TlPr(SO$_{4}$)$_{2}$ [R$\bar{3}$, #148] was studied in HSE06 hybrid DFT (remark: 4f levels left out), where its calculated electronic band gap equals 6.57 eV.
Within HSE06 hybrid DFT, K$_{3}$LaTe$_{2}$O$_{9}$ [P6$_{3}$/mmc, #194] is found to have a calculated electronic band gap of 4.75 eV.
C$_{14}$H$_{19}$N$_{2}$O$_{2}$ [Cc, #9] was studied in HSE06 hybrid DFT, where its calculated electronic band gap equals 3.43 eV.
Nd$_{2}$Co$_{3}$Ga$_{9}$ [Cmcm, #63] was studied in r2SCAN meta-GGA (remark: 4f levels left out), where its calculated electronic band gap equals 0.00 eV.
Within r2SCAN meta-GGA, ScPtGa4 [Cmcm] is found to have a calculated electronic band gap of 0.00 eV.
C$_{9}$H$_{9}$NO$_{2}$S [P$\bar{1}$, #2] was studied in HSE06 hybrid DFT, where its calculated electronic band gap equals 5.22 eV.
Within HSE06 hybrid DFT, TbWN$_{3}$ [P2$_{1}$/m, #11] (remark: 4f levels left out) is found to have a calculated electronic band gap of 2.77 eV.
Within HSE06 hybrid DFT, Y$_{3}$SbS$_{2}$ [P$\bar{3}$m1, #164] is found to have a calculated electronic band gap of 0.00 eV.
Na$_{4}$TbY$_{3}$Te$_{8}$ [R$\bar{3}$m, #166] was studied in HSE06 hybrid DFT (remark: 4f levels left out), where its calculated electronic band gap equals 1.81 eV.
Tl$_{2}$CdU$_{2}$Se$_{6}$ [C2/m, #12] was studied in HSE06 hybrid DFT, where its calculated electronic band gap equals 1.97 eV.
RbCuCl$_{3}$ [C2/c, #15] was studied in r²SCAN+U, where its calculated electronic band gap equals 1.43 eV.
Within HSE06 hybrid DFT, NaCe$_{5}$S$_{8}$ [I$\bar{4}$, #82] is found to have a calculated electronic band gap of 2.82 eV.
BaGa$_{2}$Te$_{2}$S$_{2}$ [Cccm, #66] was studied in HSE06 hybrid DFT, where its calculated electronic band gap equals 2.15 eV.
Bi$_{2}$TeSe$_{2}$ [Immm, #71] was studied in HSE06 hybrid DFT, where its calculated electronic band gap equals 0.68 eV. Measurements on Bi2TeSe2 (alloy, R-3m) find a band gap of 0.25 eV (ARPES at 10-80 K).
TlMnInBr6 [P-31c] was studied in HSE06 hybrid DFT, where its calculated electronic band gap equals 3.00 eV.
Bi$_{3}$InSe$_{6}$ [R3m, #160] was studied in HSE06 hybrid DFT, where its calculated electronic band gap equals 0.98 eV. Experiment gives Bi1.5In0.5Se3 (alloy, R-3m) a band gap of 0.6 eV (film, optical).
Within HSE06 hybrid DFT, AcMnO$_{4}$ [I4$_{1}$/amd, #141] is found to have a calculated electronic band gap of 3.03 eV.
Within HSE06 hybrid DFT, C$_{8}$H$_{12}$Cu$_{2}$O$_{8}$P$_{2}$ [P2$_{1}$/c, #14] is found to have a calculated electronic band gap of 3.00 eV.
Within r²SCAN+rVV10, MgHg$_{4}$S$_{5}$ [I$\bar{4}$m2, #119] is found to have a calculated electronic band gap of 0.37 eV.
Cr$_{2}$PSe$_{6}$ [P$\bar{3}$1m, #162] was studied in HSE06 hybrid DFT, where its calculated electronic band gap equals 0.00 eV.
Within HSE06 hybrid DFT, RbCuCl$_{2}$F [I4/mcm, #140] is found to have a calculated electronic band gap of 3.42 eV.
BaCoRhP$_{2}$ [I$\bar{4}$m2, #119] was studied in r2SCAN meta-GGA, where its calculated electronic band gap equals 0.00 eV.
Within HSE06 hybrid DFT, Be$_{2}$As$_{2}$O$_{7}$ [C2/c, #15] is found to have a calculated electronic band gap of 5.88 eV.
Within HSE06 hybrid DFT, RuK6F12 [No. 148] is found to have a calculated electronic band gap of 0.00 eV.